HISS predicts that orthorhombic PbZrO3 (space group Imma, orthorhombic) has a theoretical smallest direct gap of 3.809 eV.
LDA (VWN) gives rhombohedral GeAs2Te4 (space group R-3m, rhombohedral) a theoretical smallest direct gap of 0.263 eV.
DD-PBE0 predicts that monoclinic Ba2TiSnO6 (space group C2/m, monoclinic) (at the lattice parameters of Ba2PbSnO6) has a theoretical smallest direct gap of 3.759 eV.
hybrid DFT (HSE06) gives orthorhombic CaO2 (space group Pna21, orthorhombic) ((001)-plane biaxial strain: -1%) a theoretical smallest direct gap of 5.859 eV.
CAM-B3LYP predicts that tetragonal CdHg2ZnTe4 (space group I-4, tetragonal) has a theoretical smallest direct gap of 2.972 eV.
HISS gives NaLiCuPS4 (space group I-4) (+1.6% biaxial strain in the (001) plane) a theoretical smallest direct gap of 3.622 eV.
DD-r2SCANH predicts that W4Se5STe2 (space group P1) has a theoretical smallest direct gap of 1.696 eV.
HSEsol gives rhombohedral Cs2K2ZnP2 (space group R-3m, rhombohedral) (+1.5% equibiaxial strain in (11-20), other strain components zero) a theoretical smallest direct gap of 1.691 eV.
RS-DDH gives tetragonal NaBaSF (space group P4/nmm, tetragonal) a theoretical smallest direct gap of 5.343 eV.
WC predicts that filled beta-cristobalite-type CsTaN2 has a theoretical smallest direct gap of 2.148 eV. Experiment gives CsTaN2 (Fd-3m) a band gap of 2.2 eV (powder, diffuse reflectance).
r2SCAN+D3(BJ) predicts that rhombohedral AgYTe2 (space group R3m, rhombohedral) has a theoretical smallest direct gap of 1.099 eV.
DD-r2SCANH predicts that Li2TlAsBr6 (space group R-3) has a theoretical smallest direct gap of 4.114 eV.
DFT-PBEsol gives rhombohedral Mg4ZnSe5 (space group R3m, rhombohedral) (at the lattice parameters of Mg4ZnS5) a theoretical smallest direct gap of 2.407 eV.
hybrid DFT (HSE06) predicts that monoclinic Cu2GeS3 (space group Cc) (+0.8% uniaxial strain along [001]) has a theoretical smallest direct gap of 1.209 eV. As measured, unstrained Cu2GeS3 (Cc) has a band gap of 1.59 eV (exciton photoluminescence).
hybrid DFT (HSE06) gives Sc3In3GaN7 (space group R3m) (-0.5% biaxial strain in the (0001) plane) a theoretical smallest direct gap of 2.018 eV.
HSE12s gives Be2SSe (space group P-4m2) (at 8 GPa) a theoretical smallest direct gap of 3.427 eV.
DFT-PBEsol gives tetragonal LiAlI4 (space group I-4, tetragonal) ((100)-plane biaxial strain: -0.5%) a theoretical smallest direct gap of 3.663 eV.
PBE0 predicts that La2YLuO6 (space group P21/c) (remark: doubtful: the step to a band edge, which was taken from another method's bands, may not hold here) has a theoretical smallest direct gap of 7.150 eV.
r2SCAN+D3(BJ) predicts that orthorhombic BiNbO4 (space group Cmc21, orthorhombic) (+1.5% [010] uniaxial strain) has a theoretical smallest direct gap of 3.148 eV. When BiNbO4 (P-1) is measured, the optical gap is 3.36 eV (at an unstated temperature, by diffuse reflectance, on a polycrystal).
LAK predicts that BaB2HfO6 (space group R-3) has a theoretical smallest direct gap of 5.614 eV.
hybrid DFT (HSE06) predicts that tetragonal Sr2GeO4 (space group I4/mmm, tetragonal) has a theoretical smallest direct gap of 5.003 eV.
HISS gives trigonal Sr3Ti2GeO9 (space group P-3m1, trigonal) (at the lattice parameters of Sr3Ti2SnO9) a theoretical smallest direct gap of 4.616 eV.
DFT (r2SCAN) gives hexagonal La2O3 a theoretical smallest direct gap of 4.345 eV. In the lab, La2O3 (C-form, Ia-3) shows an optical gap of 5.6 eV (film, onset of strong absorption, UV absorption edge).
hybrid DFT (HSE06) gives tetragonal Cd3SSe2 (space group I-4m2, tetragonal) a theoretical smallest direct gap of 1.628 eV.
r2SCAN+D3(BJ) gives IrTeBr (space group P3m1) (on the lattice of IrTeCl) a theoretical smallest direct gap of 1.519 eV.
DFT (r2SCAN) gives monoclinic CdAlGaSe2Te2 (space group C2, monoclinic) a theoretical smallest direct gap of 1.965 eV.
evGW@r2SCAN gives trigonal NaPtO6I (space group P312, trigonal) a theoretical smallest direct gap of 5.119 eV.
GW (G₀W₀@HSE06) predicts that cubic Cs2LiSb (space group F-43m, cubic) has a theoretical smallest direct gap of 1.889 eV.
hybrid DFT (HSE06) gives orthorhombic In2Al3Sb5 (space group Imm2, orthorhombic) a theoretical smallest direct gap of 1.404 eV.
r2SCAN-L predicts that orthorhombic Bi2SiO5 (space group Cmc21, orthorhombic) has a theoretical smallest direct gap of 3.012 eV.
hybrid DFT (HSE06) predicts that monoclinic Sr3Al2As4 (space group C2/c, monoclinic) (external pressure of 1.5 GPa) has a theoretical smallest direct gap of 1.746 eV.
hybrid DFT (HSE06) predicts that rhombohedral Zn2SnSiO6 (space group R3, rhombohedral) has a theoretical smallest direct gap of 4.052 eV.